Q: What does PBE0 give for O2 Sn1 (space group P3121, no. 152) (under biaxial strain of +1% in the (10-10) plane)?
A: The computed lowest direct band-gap energy E_dir is 4.162 eV.
When unstrained O2 Sn1 (P42/mnm) is measured, the band gap is 3.6 eV (bulk).

Q: What does PBE give for S1 Se1 Zn2 (space group R3m, no. 160)?
A: The computed lowest direct band-gap energy E_dir is 1.352 eV.

Q: What does HSE06 give for Al1 B1 N2 (space group Pmma, no. 51)?
A: The computed lowest direct band-gap energy E_dir is 4.041 eV.

Q: What does PBE give for cubic CsSnI3 (under biaxial strain of -1.6% in the (111) plane)?
A: The computed lowest direct band-gap energy E_dir is 0.432 eV.

Q: What does PBEsol give for S7 Se1 W4 (space group Cm, no. 8)?
A: The computed lowest direct band-gap energy E_dir is 1.414 eV.

Q: What does PBEsol give for Pb2 S1 Se1 (space group R-3m, no. 166) (under biaxial strain of +1.5% in the (0001) plane) (remark: doubtful: the gap is so narrow that the bands may be crossed or inverted)?
A: The computed lowest direct band-gap energy E_dir is 0.216 eV.
In the lab, unstrained PbS0.5Se0.5 (alloy, Fm-3m) shows a band gap of 0.33 eV (300 K).

Q: What does PBEsol give for moissanite-6H (SiC) (P63mc (form 2) before relaxation)?
A: The computed lowest direct band-gap energy E_dir is 3.015 eV.
As measured, SiC (cubic, F-43m) has a smallest direct gap of 6.0 eV (300 K).

Q: What does PBEsol give for Pt1 S1 (space group P42/mmc, no. 131) (under biaxial strain of +0.5% in the (100) plane)?
A: The computed lowest direct band-gap energy E_dir is 0.378 eV.
In experiments on unstrained Pt1 S1 (P42/mmc), the band gap is 0.64 eV (thermal gap).

Task: estimate the LDA result for Ge1 N4 Si1 Zn2 (space group Pc, no. 7) (+3% equibiaxial strain in (010), other strain components zero).
Answer: computed lowest direct band-gap energy E_dir 2.320 eV

Q: What does PBEsol give for Al2 Bi1 La1 O6 (space group I-42m, no. 121) (under biaxial strain of +1.2% in the (001) plane)?
A: The computed lowest direct band-gap energy E_dir is 2.462 eV.

Q: What does HSE06@PBE give for Au1 Ga1 O6 Zr2 (space group Pmm2, no. 25)?
A: The computed lowest direct band-gap energy E_dir is 1.705 eV.

Task: estimate the PBE0@PBE result for Al1 Ga2 N6 Y3 (space group Cm, no. 8).
Answer: computed lowest direct band-gap energy E_dir 3.731 eV

Q: What does PBE+D3(BJ) give for In2AlSb3 (space group I-4m2)?
A: The computed lowest direct band-gap energy E_dir is 0.279 eV.

Task: estimate the PBE result for Ca1 Mo1 O6 Sr2 (space group Fm-3m, no. 225) (4 GPa).
Answer: computed lowest direct band-gap energy E_dir 2.198 eV
Experimentally, Ca1 Mo1 O6 Sr2 (P21/c) at ambient pressure has an optical gap of 2.7 eV (at room temperature, from the onset of optical absorption).

Task: estimate the GW (G₀W₀@PBE) result for CsCl-type CsI (space group Pm-3m, no. 221).
Answer: computed lowest direct band-gap energy E_dir 5.805 eV
In experiments on it, the band gap is 6.2 eV.

Task: estimate the PBE result for Hf1 O5 W1 (space group I4mm, no. 107).
Answer: computed lowest direct band-gap energy E_dir 1.568 eV

Task: estimate the PBEsol result for Al1 In1 N3 Y1 (space group P3m1, no. 156) (under biaxial strain of -3% in the (0001) plane).
Answer: computed lowest direct band-gap energy E_dir 1.463 eV

Q: What does PBE give for Br6 Cs5 Rb1 (space group P2/m, no. 10)?
A: The computed lowest direct band-gap energy E_dir is 4.222 eV.

Q: What does HSE06@PBE give for Al7 As4 Ga1 Sb4 (space group Cm, no. 8) (under biaxial strain of +1.5% in the (100) plane)?
A: The computed lowest direct band-gap energy E_dir is 1.024 eV.

Task: estimate the PBE result for Cl6 Cs1 Pt1 Rb1 (space group F-43m, no. 216) (2 GPa).
Answer: computed lowest direct band-gap energy E_dir 1.736 eV

Task: estimate the HSE06 result for Ga1 N2 Sc1 (space group P3m1, no. 156) (keeping the InGaN2 lattice).
Answer: computed lowest direct band-gap energy E_dir 2.818 eV

Q: What does LAK give for SnWO5 (space group Pm)?
A: The computed lowest direct band-gap energy E_dir is 1.345 eV.

Task: estimate the GW (G₀W₀@PBE) result for O3 Sr1 Ti1 (space group P4mm, no. 99).
Answer: computed lowest direct band-gap energy E_dir 3.868 eV
When O3 Sr1 Ti1 (cubic perovskite, Pm-3m) is measured, the smallest direct gap is 3.75 eV (Γ-Γ).

Task: estimate the HSE06@PBE result for La2 O3 (space group P6/mmm, no. 191) (starting from the P321 structure).
Answer: computed lowest direct band-gap energy E_dir 3.468 eV
Measurements on La2 O3 (C-form, Ia-3) find an optical gap of 5.6 eV (film, onset of strong absorption, UV absorption edge).